DFT results

| Crystal | Space group | System | Method | Cell volume per atom [Å³ per atom] | lab value |
|---|---|---|---|---|---|
| orthorhombic MnRb2Se2 | Ibam, No. 72 | - | DFT (PBE) | 34.3 | volume = 33.13 Å³/atom (diffraction) |
| orthorhombic Ca2O6RuTi | Pmm2, No. 25 | - | DFT (PBEsol) | 11.5 | - |
| Al2O4Zn spinel | - | -1.6% uniaxial strain along [001] | DFT (PBE) | 9.7 | unstrained Al2O4Zn (Fd-3m): volume = 9.44 Å³/atom (diffraction) |
| full-Heusler HfRu2Sn | - | - | DFT (PBEsol) | 16.1 | - |
| trigonal ordered SnS0.5Se0.5 | P3m1, No. 156 | - | SevenNet-0 (machine-learned potential) | 28.8 | - |
| orthorhombic Sn2Ti2Zn2Zr | Fmmm, No. 69 | -3% biaxial strain in the (010) plane | DFT (PBE) | 17.9 | - |
| LiNaO2 | P4/mmm | - | DFT (PBE) | 11.6 | - |
| Sc5In2N7 | C2/m | C2/m order with 38% unlike pairs | r2SCAN meta-GGA | 11.7 | - |
| AgBiO3 | R-3 | +1.2% uniaxial strain along [0001] | DFT (PBEsol) | 14.5 | unstrained AgBiO3 (R-3): volume = 14.81 Å³/atom (diffraction) |
| W2O3Se3 | Cmm2 | at 4 GPa | DFT (PBEsol) | 20.8 | - |
| triclinic PdPtS2Se2 | P-1, No. 2 | - | rev-vdW-DF2 | 21.1 | - |
| trigonal C3Mo2Nb3Zr | P3m1, No. 156 | - | r2SCAN meta-GGA | 13.9 | - |
| orthorhombic ordered Hg0.5Zn0.5S0.5Se0.5 | Pmm2, No. 25 | - | DFT-LDA | 23.1 | - |
| zinc blende CdS | - | at 8 GPa | DFT-LDA | 21.6 | CdS (F-43m) at ambient pressure: volume = 24.81 Å³/atom (diffraction) |
| rhombohedral Al3O6Sc | R3, No. 146 | - | r2SCAN meta-GGA | 9.2 | - |
| rhombohedral ordered AgCl0.5Br0.5 | R-3m, No. 166 | -3% biaxial strain in the (0001) plane | GFN1-xTB (tight binding) | 23.2 | - |
| Pb5SnS3Se3 | Cm | - | PET-MAD-S 1.6 (machine-learned potential) | 27.8 | - |
| TaNbP2 | Imm2 | - | DFT (PBE) | 15.9 | - |
| cubic Al3BN4 | P-43m, No. 215 | +2.4% biaxial strain in the (001) plane | PET-OMat-S (machine-learned potential) | 9.6 | - |
| delafossite ScCuO2 | R-3m | - | rigid-ion Morse (force field) | 12.7 | volume = 12.75 Å³/atom (diffraction) |
| tetragonal ordered Ba0.5Sr0.5HfO3 | P4/mmm, No. 123 | +1.5% biaxial strain in the (001) plane | DFT (PBEsol) | 14.3 | - |
| monoclinic ordered Hf0.5Ti0.5Mo | P2/m, No. 10 | at 1.5 GPa | DFT (PBEsol) | 16.4 | - |
| tetragonal HfO4V | P4/mmm, No. 123 | - | r2SCAN meta-GGA | 9.8 | - |
| trigonal C4Si3Ta | P3m1, No. 156 | - | PET-MAD-S 1.6 (machine-learned potential) | 11.3 | - |
| Cu2O | Pn-3m | +1.2% biaxial strain in the (111) plane | PET-OMAD-S (machine-learned potential) | 12.6 | unstrained Cu2O (Pn-3m): volume = 12.97 Å³/atom (diffraction) |
| tetragonal HfO8Ru2V | P-4m2, No. 115 | - | DFT (PBEsol) | 12.1 | - |
| tetragonal Co2NiTi | P4/mmm, No. 123 | +1.6% biaxial strain in the (100) plane | DFT (PBEsol) | 11.3 | - |
| orthorhombic ordered YSc2.5In0.5N4 | Cmmm, No. 65 | - | r2SCAN meta-GGA | 12.5 | - |
| monoclinic H2Na2OS | Pm, No. 6 | - | vdW-DF-C09 | 13.8 | - |
| AlB2N3 | C2/m | - | DFT-LDA | 10.0 | - |
| cubic Mo2Rh | Fm-3m, No. 225 | - | SevenNet-l3i5 (machine-learned potential) | 17.9 | - |
| orthorhombic ordered Ga0.5In0.5As0.5Sb0.5 | Pmm2, No. 25 | - | r2SCAN meta-GGA | 28.6 | - |